Calculated properties

r²SCAN predicts that cubic IrAs3 in Im-3 has a heat of formation of -0.5 eV/atom.
r²SCAN predicts that rhombohedral GeAs2Te4 in R-3m has a heat of formation of 0.0 eV/atom.
r²SCAN gives bcc Zr a heat of formation of 0.1 eV/atom.
r²SCAN predicts that orthorhombic ordered PtHg0.5Zn0.5 in Pmmm has a heat of formation of -0.3 eV/atom.
HSE06 gives Sr2GaNbO6 in I4/m a heat of formation of -2.8 eV/atom.
As measured, ScPt (Pm-3m) has a formation enthalpy of -209.6 kJ/mol. r²SCAN predicts that orthorhombic ScPt in Cmcm has a heat of formation of -1.3 eV/atom.
r²SCAN gives rhombohedral Ba2HgSbO6 in R-3 a heat of formation of -1.9 eV/atom.
HSE06+D3 gives orthorhombic Sc3AsSe2Cl2 in Immm a heat of formation of -2.0 eV/atom.
r2SCAN+U gives orthorhombic RaBaNi2O6 in Pmmn a heat of formation of -1.8 eV/atom.
optB86b-vdW predicts that monoclinic Sn2NBr in C2/c has a heat of formation of -0.2 eV/atom.
rev-vdW-DF2 predicts that rhombohedral InGeTe3 in R-3 has a heat of formation of -0.2 eV/atom.
PBEsol predicts that Y2ZnN2S in R-3m has a heat of formation of -1.5 eV/atom.